Simulation summary

shandite Co$_3$InS$_2$Sn, [11$\bar{2}$0], [0001] shear strain component = +0.75% by PBE -> E(ε) − E(0) 0.154 meV/atom, τ$_{shear}$ 0.424 GPa
AlBGaP$_3$ (C222$_1$), [010], [001] shear strain component = +1.5% by PBE -> electron band mass 0.35 m_0
wurtz-stannite CdLi$_2$S$_4$Sn, (010) plane strained biaxially by -1.5% by SevenNet-0 (machine-learned potential) -> E(ε) − E(0) 2.017 meV/atom, direction-averaged in-plane stress σ$_{ip}$ (positive for tension) -0.918 GPa
Cs$_2$F$_6$InRb (Fm$\bar{3}$m) by PBE0 -> calculated E$_g$ 8.3 eV
Ga3P2As (Imm2), -2.4% uniaxial strain along [001] by HSE06@PBE -> calculated E$_g$ 1.8 eV
Zn2SeTe (R3m) by Stillinger-Weber (force field) -> cell volume per atom 26 A^3/atom
Al$_3$In$_3$Lu$_2$ (Pmm2) by PET-OMAD-S (machine-learned potential) (remark: without LO-TO splitting) -> highest optical phonon frequency at Γ 238 cm⁻¹
Mo$_3$S$_8$Ta (Pmm2) by r2SCAN+D3(BJ) (remark: doubtful) -> density of states N(E) averaged over approximately E$_F$ ± 0.4 eV 0.210 states/eV per atom
E-phase NiSiTi, under biaxial strain of +2% in the (001) plane, other dimensions fixed by r²SCAN -> density of states N(E) averaged over approximately E$_F$ ± 0.4 eV 0.502 states/eV per atom
N$_2$Rb (I4/mmm) by r²SCAN -> lowest zone-center optical phonon frequency (negative if imaginary) 172.7 cm⁻¹
C54 TiSi2 (Fddd) by PBE -> largest Si–ligand distance in the first coordination shell 2.800 Å
CGeSi$_4$ (Imm2) by LDA -> E$_{form}$ 0.3 eV per atom
PbTiO2S (Pmm2) by PBE (remark: doubtful: it relaxed to a cell whose proportions differ from the given one's by over 8%) -> cell volume per atom 17 A^3/atom
Be$_4$S$_3$Se (P$\bar{4}$3m) by PET-OMat-S (machine-learned potential) -> cell volume per atom 15 A^3/atom
GeO$_4$Si (C2) by SevenNet-0+D3(BJ) (machine-learned potential) -> cell volume per atom 15 A^3/atom
NbPCl (P-6m2), at 6 GPa by vdW-DF-C09 -> density of states N(E) averaged over approximately E$_F$ ± 0.4 eV 0.598 states/eV per atom
trigonal Se (P3$_1$21) by PBE -> cell volume per atom 30 A^3/atom [experiment: volume 27.26 Å³/atom (diffraction)]
Sc3C2I (P-3m1) by PET-OMAD-S (machine-learned potential) -> E$_{form}$ -0.8 eV per atom
NaPb$_3$ (P4/mmm), (110) plane strained biaxially by -2.25% by r²SCAN -> direction-averaged in-plane stress σ$_{ip}$ (positive for tension) -0.966 GPa
Mo$_2$Se$_5$Te$_3$Zr$_2$, atomically thin sheet by PBE (remark: doubtful) -> WF 4.9 eV
LiNPb (P4$_2$/mmc), pressurized to 6 GPa by PET-MAD-S 1.6 (machine-learned potential) (remark: without LO-TO splitting) -> highest optical phonon frequency at Γ 849 cm⁻¹
Mg2SnGeO6 (Cm), -1.5% biaxial strain in the (100) plane, other dimensions held by PBEsol -> average distance from each atom to its closest neighbor 1.858 Å, minimum distance from Ge to its nearest neighbors 1.710 Å, largest Ge–ligand distance in the first coordination shell 1.849 Å
Ge$_5$Pb$_3$ (P3m1) by MS2 -> density of states N(E) averaged over approximately E$_F$ ± 0.2 eV 0.148 states/eV per atom
MoTe2, sheet, -1.6% uniaxial strain in its plane, at right angles to a shortest lattice vector by r²SCAN -> lowest zone-center optical phonon frequency (negative if imaginary) 117.5 cm⁻¹
rammelsbergite (As$_2$Ni), +1.2% axial strain in the [010] direction by PBEsol (remark: without LO-TO splitting) -> highest optical phonon frequency at Γ 288 cm⁻¹
SnHfGe2 (P-4m2) by PW91 (remark: doubtful) -> density of states N(E) averaged over approximately E$_F$ ± 0.2 eV 0.195 states/eV per atom
CrFeO$_3$ (R$\bar{3}$) by PBE -> cell volume per atom 10 A^3/atom
Ag$_2$BaSe$_2$ (I4/mmm) by LDA -> calculated min. direct gap 0.492 eV
Co2Pd3Ni3Ge8 (Pm), +1.6% biaxial strain in the (100) plane by PBE -> cell volume per atom 15 A^3/atom
Al$_2$Au$_2$KSr (Cm) by PET-OMat-S (machine-learned potential) -> cell volume per atom 25 A^3/atom
rock-salt SnP (Fm-3m) by PBE -> mass density 5.691 g/cc, average distance from each atom to its closest neighbor 2.795 Å, lattice parameter along the a axis 5.590 Å, average of the 6 shortest interatomic distances from the P site 2.795 Å [experiment: density 5.86 g/cm³ (NaCl type, high-pressure phase quenched to ambient, powder X-ray diffraction), a = 5.536 Å (NaCl type)]
SbTeTh (P4/nmm) by SevenNet-0 (machine-learned potential) -> lowest zone-center optical phonon frequency (negative if imaginary) 40.77 cm⁻¹